Calculated properties

TPSS gives W2NbCN2 (space group Pm, monoclinic) a density of states within about 0.4 eV of the Fermi energy of 0.373 states/eV per atom.
DFT-PBEsol predicts that Ti3Co2Al2 (space group C2/m, monoclinic) has a density of states within about 0.2 eV of the Fermi energy of 0.882 states/eV per atom.
HSE06@PBE predicts that ordered Ba0.5Ca0.5FCl (space group P4mm, tetragonal) (+0.8% uniaxial deformation along [001]) has a calculated Eg^dir of 6.485 eV.
PET-OMat-S (machine-learned potential) gives PtNi4CuAl6 (space group Pm, monoclinic) a cell volume per atom of 13 Å³/atom.
GFN1-xTB (tight binding) gives Pb3SnTe4 (space group P4/mmm, tetragonal) (under biaxial strain of -2.4% in the (001) plane) a cell volume per atom of 27 Å³/atom.
RPBE predicts that Mg2C2O3S3 (space group C2, monoclinic) has a calculated Eg^dir of 2.504 eV.
DFT-PBEsol gives ordered Mg0.5Zn0.5O (space group P3m1, trigonal) (remark: doubtful: it includes the strain energy of another functional's geometry) a formation energy per atom of -2.1 eV/atom.
DFT-PBEsol predicts that Au3Ag3Ga2 (space group P-6m2, hexagonal) has a density of states within about 0.2 eV of the Fermi energy of 0.352 states/eV per atom.
DFT-PBE predicts that MgGeO3 (space group R32) has a static dielectric constant of 12. When MgGeO3 (Pbca) is measured, the static permittivity is 6.8 (polycrystal, microwave dielectric measurement).
DFT-PBEsol predicts that Ti2AlS4 (space group Fd-3m, cubic) (at p = 9 GPa) has a density of states within about 0.4 eV of the Fermi energy of 0.626 states/eV per atom.
DFT-r2SCAN predicts that MnCoNi (space group P3m1, trigonal) has a density of states within about 0.2 eV of the Fermi energy of 0.902 states/eV per atom, a ⟨vF⟩ of 3.129 10⁵ m/s, a near-EF spin polarization of -70.55 % and a highest spin magnetic moment among all atomic sites of 3.519 Bohr magnetons.
MACE-MPA-0 (machine-learned potential) predicts that RbCaInP2 (space group P-4m2, tetragonal) (under biaxial strain of +2.4% in the (001) plane) has an E(ε) − E(0) of 4.685 meV atom⁻¹ and a mean biaxial stress (tension positive) of 0.875 GPa.